Benchmark for taaffeite (Mg3BeAl8O16)

### Volume
| source | value | notes |
|---|---|---|
| r2SCAN | 9.14 Å³/atom | calculated |
| lab | 9.17 Å³/atom | diffraction |

### Density
| source | value | notes |
|---|---|---|
| r2SCAN | 3.59 g/cm³ | calculated |
| lab | 3.61 g/cm³ | taaffeite, single crystal |